DFT results

According to r2SCAN+rVV10, PbCaK2Br6 (space group P21/c) has a volume of 33.6 Å³/atom.
At the DFT-r2SCAN level, Co2NbTi3 (space group P4/mmm) shows a fractional change in magnetic moment per fractional change in volume of 1.81 and a bulk modulus under hydrostatic loading of 152 GPa.
At the DFT-r2SCAN level, Mo3V8Ti (space group P3m1) shows a maximum ρλ over the transport axes of 32.2 ×10⁻¹⁶ Ω m².
At the DFT-HSE06 level, MgCu2SiS4 (space group I-42m) shows a calculated min. direct gap of 2.98 eV and a calculated band gap with SOC of 2.96 eV. Experimentally, MgCu2SiS4 (Pmn21) has a band gap of 3.2 eV (powder, UV/Vis/NIR diffuse reflectance).